First-principles data

tetragonal AlAuCd$_2$S$_4$ (I-42m, tetragonal), (102) face / DFT (r2SCAN) / surface energy 0.40 J m-2
cubic Be$_4$Cu$_3$Rh (Im-3m, cubic), (110) face / DFT (r2SCAN) / surface energy 1.93 J m-2
orthorhombic Bi$_4$TlNa (Pmmm, orthorhombic) / r2SCAN+rVV10 / ΔH$_f$ -0.10 eV per atom
tetragonal ZnLaPO (P4/nmm, tetragonal), (102) face / r2SCAN+rVV10 / ionization potential (IP) 3.92 eV
cubic Al$_{11}$Cu$_5$Li$_{16}$ (F-43m, cubic) / DFT (r2SCAN) / smallest principal value of ħω_p 5.96 eV / ratio of the two largest principal plasma energies (smaller/larger) 1 / solar-weighted absorptance of a planar surface 28 % / visible light transmission (VLT) at 10 nm film thickness 69 % / plasmonic quality factor −ε$_1$/ε$_2$ at 633 nm 2.21 / reflectivity at 633 nm 74 %
Pd2Al2GeSi (Pnma) / DFT (r2SCAN) / hyperbolic bandwidth 0.00 eV / chroma √(a*² + b*²) 2 / CIELAB lightness 72 / colour coordinate a* 1 / b* (yellowness/blueness) 2 / smallest principal value of ħω_p 5.26 eV
monoclinic Cd$_3$Ca$_2$Sr$_4$Sb$_6$ (Pm, monoclinic) / hybrid DFT (HSE06) / calculated minimum direct band gap 0.41 eV
rhombohedral BiSrBaI (R3m, rhombohedral) / r2SCAN+rVV10 / magnetic moment 0.00 μ_B/atom
PbSb2O6-type SrSb2O6 (P-31m) / hybrid DFT (HSE06) / calculated minimum direct band gap 5.13 eV / calculated SOC-corrected band gap 4.90 eV / density 5.43 g/cm^3 / energy above the convex hull of competing phases -127 meV/atom [expt.: band gap = 5.0 eV (powder, optical)]
cubic Nb$_2$TiHf (F-43m, cubic) / DFT (r2SCAN) / maximum local moment m$_{max}$ 1.12 μ_B / saturation magnetic polarisation J$_s$ 0.23 T / absolute value of the spin polarization at E$_F$ 32 % / energy advantage of parallel spin alignment over the best alternative arrangement 75 meV per magnetic atom
orthorhombic PdCuO$_2$ (Pmna, orthorhombic), temperature: 300 / hybrid DFT (HSE06) / τ$_{4ph}$⁻¹/τ$_{tot}$⁻¹ for heat-carrying phonons at room temperature (HSE06, Boltzmann equation) 8.1 % / mean free path above which phonons carry half of the heat at room temperature (Boltzmann transport, HSE06) 199.8 nm / κ$_L$ enhancement of the isotopically pure crystal over natural abundance at room temperature in HSE06 7.0 %
orthorhombic Zn$_3$Au$_2$ (Cmcm, orthorhombic), (110) face / r2SCAN+rVV10 / surface energy 1.10 J m-2